Compound & Space group & observed & Method & Remark & E$_{form}$ [eV per atom] \\
\hline
BaGaSnSb3 & P21/m & - & optB86b-vdW & doubtful: it includes the strain energy of another functional's geometry & -0.35 \\
CrMoCN & P3m1 & - & PBEsol & - & -0.37 \\
Na3Tl2Br5 & C2/m & - & rev-vdW-DF2 & doubtful: it includes the strain energy of another functional's geometry & -1.52 \\
Ru$_{5}$Ni$_{3}$ & C2/m & - & r2SCAN & - & 0.18 \\
La$_{8}$Ge$_{3}$Se$_{5}$ & R$\bar{3}$m & - & BEEF-vdW & doubtful: it includes the strain energy of another functional's geometry & -1.60 \\
Fe2PdPt5 & I4/mmm & - & PBEsol & not the ground state & -0.17 \\
MgGa6Al & P4/mmm & - & HSE06 & - & 0.00 \\
ScHfAu$_{4}$ & P4/mmm & - & HSE06 & doubtful: it includes the strain energy of another functional's geometry & -0.76 \\
Sn$_{3}$P$_{4}$ & R$\bar{3}$m & - & GAM & doubtful: it includes the strain energy of another functional's geometry & 0.18 \\
RuB & Immm & - & r2SCAN & - & -0.35 \\
Ta$_{2}$Mn$_{3}$Ni & P6$_{3}$/mmc & - & MACE-MPA-0 (machine-learned potential) & - & -0.28 \\
TaAu$_{5}$ & P$\bar{6}$2m & - & HSE06 & doubtful: it includes the strain energy of another functional's geometry & -0.02 \\
Fr2NbBr6 & Fm-3m & - & r2SCAN & - & -1.65 \\
Cu6HfZr2As6 & P-31m & - & SG4 & doubtful: it includes the strain energy of another functional's geometry & -0.48 \\
Mg$_{2}$ZnCdS$_{4}$ & Cm & - & SG4 & doubtful: it includes the strain energy of another functional's geometry & -0.97 \\
Ta$_{2}$Ru$_{5}$As & Pbam & - & SCAN+rVV10 & doubtful: it includes the strain energy of another functional's geometry & -0.44 \\
Cu4Zn2Si2S6TeSe & Pm & - & vdW-DF3-opt1 & doubtful: it includes the strain energy of another functional's geometry & -0.52 \\
Sc$_{2}$SbTe & R3m & - & HSE06 & doubtful: it includes the strain energy of another functional's geometry & -1.18 \\
BaAu$_{2}$GaGe & P4/nmm & - & PET-OMat-S (machine-learned potential) & - & -0.55 \\
Y$_{3}$AlN & Cmcm & - & r²SCAN+SOC & doubtful: it includes the strain energy of another functional's geometry & -0.97 \\
MnCo$_{2}$Sn & P4/mmm & MnCo2Sn (Fm-3m): formation enthalpy -62.5 kJ/mol (give or take 0.029, at 298 K, by direct synthesis calorimetry) & HSE06 & doubtful: it includes the strain energy of another functional's geometry & -0.06 \\
SrCa$_{2}$Au$_{3}$ & P4/mmm & - & r²SCAN+SOC & - & -0.80 \\
Ta2RuCo2Ni3 & Amm2 & - & r2SCAN & - & -0.25 \\
LaIrZn & Pnma & - & PET-OMAD-S (machine-learned potential) & - & -0.62 \\
In2Al3P3Sb2 & R3m & - & r²SCAN+D4 & doubtful: it includes the strain energy of another functional's geometry & -0.33 \\
Ta$_{3}$NbCo$_{2}$Si$_{4}$ & C2 & - & PET-OMat-S (machine-learned potential) & - & -0.66 \\
In$_{2}$AlTe$_{4}$ & I$\bar{4}$2m & - & PBEsol & - & -0.25 \\
Ti$_{5}$NiGa$_{4}$ & P4/mmm & - & LDA & doubtful: it includes the strain energy of another functional's geometry & -0.51 \\
Pb$_{2}$AuI$_{7}$ & P$\bar{1}$ & - & PBEsol & - & -0.61 \\
Ni3Sb & I4/mmm & Ni3Sb (δ, Pmmn): formation enthalpy -75.3 kJ/mol & PBEsol & - & -0.19 \\
ScInN2 & P3m1 & - & PBEsol & - & -0.88 \\
CdZn3S3Se & Cm & - & HSE06 & - & -0.89 \\